First-principles data

## Li2SnSe3 (Cc), (010) surface
r2SCAN meta-GGA results
E$_{surf}$: 0.40 J/m²

## CdGaBO4 (I-4)
r2SCAN meta-GGA results
elastic shear modulus: 51 GPa
elastic modulus: 137 GPa

## trigonal BiPdSbO$_6$ (P312)
r2SCAN meta-GGA results
crystal density: 7.45 g/cc
energy relative to competing phases: -3 meV atom⁻¹
cohesive energy E$_c$: 4.02 eV per atom

## Ge4TeS3 (P-1)
r2SCAN+rVV10 results
formation energy: -0.18 eV per atom

## tetragonal NdTiGe (P4/nmm)
r2SCAN meta-GGA results
V/N: 22.7 Å³ per atom
experiment: volume = 22.06 Å³/atom (diffraction)

## rhombohedral MgCoF$_6$ (R$\bar{3}$)
r2SCAN+U results
remark: the magnetic order is undecided
largest local moment: 0.88 μ_B
volume magnetization μ$_{0M}$: 0.00 T
energy of the lowest non-ferromagnetic order relative to the ferromagnetic state: 0.0 meV per magnetic atom

## tetragonal B$_2$AsP (I$\bar{4}$2d)
r2SCAN+rVV10 results
BTE-calculated LTC along the a axis at 300 K using r2SCAN: 268.94 W m⁻¹ K⁻¹
κ$_{lat}$,b (300 K, BTE, r2SCAN): 268.94 W m⁻¹ K⁻¹
lattice contribution to the c-axis thermal conductivity at 300 K from Boltzmann transport theory at the r2SCAN level: 268.31 W m⁻¹ K⁻¹
phonon mean free path at 50% cumulative lattice thermal conductivity at 300 K (BTE, r2SCAN): 745.8 nm
isotope-pure κ$_{ph}$ at T = 300 K, averaged over directions (BTE, r2SCAN): 280.62 W m⁻¹ K⁻¹
Γ$_{4ph}$/Γ$_{total}$ of heat-carrying phonons at 300 K (r2SCAN, BTE): 3.5 %

## monoclinic SrAg$_2$In$_3$ (C2/m)
r2SCAN meta-GGA results
V/N: 25.1 Å³ per atom

## triclinic InAsSe (P$\bar{1}$)
r2SCAN+rVV10 results
elastic shear modulus: 17 GPa
elastic modulus: 43 GPa

## Ca4Al2Si2O11 (R-3c)
r2SCAN meta-GGA results
formation energy: -3.29 eV per atom

## MgCdO2 (R-3m)
r2SCAN meta-GGA results
formation energy: -2.05 eV per atom

## Mn2In2O7 (Fd-3m), gap: G0W0, wavelength: 589, thickness: 30
r2SCAN+rVV10 with independent particles and G0W0's gap, where absorption reaches 1 per μm results
remark: by direct transitions alone, 1.22 eV above the indirect gap
optical absorption edge taken at α = 1 μm⁻¹: 3.38 eV

## RbLaFe4As4 (P4/mmm)
r2SCAN meta-GGA results
crystal density: 5.95 g/cc
energy relative to competing phases: 28 meV atom⁻¹
cohesive energy E$_c$: 4.04 eV per atom
DOS at the Fermi level: 0.29 per eV per atom

## (11$\bar{2}$0) hexagonal ScFe$_3$Si$_2$ surface (P6/mmm)
r2SCAN meta-GGA results
work function: 3.99 eV

## rhombohedral Ir$_3$Te$_8$
r2SCAN+rVV10 results
K$_0$: 80 GPa

## monoclinic Li$_2$MgHfS$_4$ (C2/m), temperature: 600, bands: hse06, carriers: electrons, doping: 19
phonons at Γ and the response to a field (r2SCAN+rVV10) results
static permittivity entered in the AMSET transport calculation: 20.6
effective polar optical phonon energy: 45 meV

## orthorhombic Hf$_2$BN (Cmcm)
rev-vdW-DF2 results
magnetization M: 0.00 μB/atom

## monoclinic CaZnSiO$_4$·H$_2$O (Cc)
Boltzmann equation in r2SCAN results
ratio of coherence conductivity κ$_c$ to total lattice thermal conductivity κ$_L$ at 300 K (BTE with the r2SCAN functional): 8.00 %
ratio of maximum to minimum directional lattice thermal conductivity at 300 K from the Boltzmann transport equation with the r2SCAN functional: 1.38
minimum over directions of the r2SCAN lattice thermal conductivity (LTC) at 300 K: 3.60 W m⁻¹ K⁻¹
r2SCAN Boltzmann-equation mean phonon linewidth relative to frequency at 300 K: 2.30 %
BTE-calculated mean phonon thermal conductivity κ$_{ph}$ at 300 K using the r²SCAN functional: 4.42 W m⁻¹ K⁻¹

## CuInSiTe4 (I-4)
HSE06 hybrid DFT results
V/N: 31.9 Å³ per atom

## Ra3Sr3Sb2N2 (P63/mmc)
HSE06 hybrid DFT results
calculated smallest valence-to-conduction band separation at the same k-point: 1.38 eV

## Ta3NbB (Cmcm), (010) surface
r2SCAN+rVV10 results
work function: 4.04 eV

## tetragonal Sc$_2$Pt$_4$GaGe (P4/mmm)
r2SCAN meta-GGA results
formation energy: -0.95 eV per atom

## orthorhombic ZrGeTe$_4$ (Cmc2$_1$)
HSE06 hybrid DFT results
calculated band-gap energy: 0.67 eV
experiment: optical gap = 0.5 eV (roughly, an indirect gap, at room temperature, from a Tauc plot, on bulk flakes)

## (111) cubic Cs$_2$TlMoF$_6$ surface (Fm$\bar{3}$m)
r2SCAN+U results
remark: may be polar
E$_{surf}$: 0.43 J/m²